Task: estimate the r2SCAN result for YScV2O8 (I-4, No. 82) (+1.5% isotropic strain within the (001) plane).
Answer: calculated band gap 2.85 eV

Task: estimate the B3LYP result for Au2MgSiSe2Te2 (C2, No. 5) (same cell size and shape as Au2CdSiSe2Te2).
Answer: calculated band gap 1.89 eV

Q: What does r2SCAN+rVV10 give for Ge4SF6 (R3) (at 6 GPa)?
A: The calculated band gap is 2.72 eV.

Q: What does HSE06 give for In2B5N6P (R3m, No. 160) (same cell size and shape as Ga2B5N6P)?
A: The calculated band gap is 0.00 eV.

Experiment gives Ga0.6Al0.4N (alloy, wurtzite, P63mc) a band gap of 4.22 eV (film, 295 K, optical transmission).
Task: estimate the HLE16 result for ordered Ga0.6Al0.4N (Imm2, No. 44).
Answer: calculated band gap 3.37 eV

When GaAl2N3 (alloy, P63mc) is measured, the band gap is 4.87 eV (film, optical transmittance and reflectance).
Task: estimate the PBEsol+D3(BJ) result for GaAl2N3 (Imm2, No. 44).
Answer: calculated band gap 3.19 eV

Q: What does r2SCAN+rVV10 give for ordered Ba0.5Sr0.5GaSi (Pmm2, No. 25)?
A: The calculated band gap is 0.00 eV.

Q: What does r2SCANh give for CaVBr5Cl (P1, No. 1)?
A: The calculated band gap is 1.43 eV.

Task: estimate the rMS-RPBEl result for Hf4GaPbAs6 (I-42m, No. 121).
Answer: calculated band gap 0.00 eV

Q: What does DSH give for Cd6TiO8 (Fm-3m, No. 225)?
A: The calculated band gap is 2.36 eV.

Q: What does HSE06 give for ordered Ga0.2Al0.8P0.8As0.2 (R3m, No. 160)?
A: The calculated band gap is 2.05 eV.

Task: estimate the DSH result for InAl3Ga3P4Sb3 (Cm) (+3% biaxial strain in the (001) plane).
Answer: calculated band gap 0.96 eV

Task: estimate the HISS result for ordered Ta0.5Nb0.5Ir2Al3 (I4/mmm, No. 139).
Answer: calculated band gap 0.00 eV

As measured, unstrained PbO (litharge (α, tetragonal), P4/nmm) has a band gap of 1.9 eV.
Q: What does rMGGAC give for alpha-PbO (P4/nmm, No. 129) (+3% [001] uniaxial strain)?
A: The calculated band gap is 1.53 eV.

Q: What does vdW-DF-cx give for V3C (Cmcm, No. 63)?
A: The calculated band gap is 0.00 eV.

Task: estimate the M06-SX result for ScGaAlN3 (P3m1, No. 156) (+0.5% [1-100] uniaxial strain).
Answer: calculated band gap 2.86 eV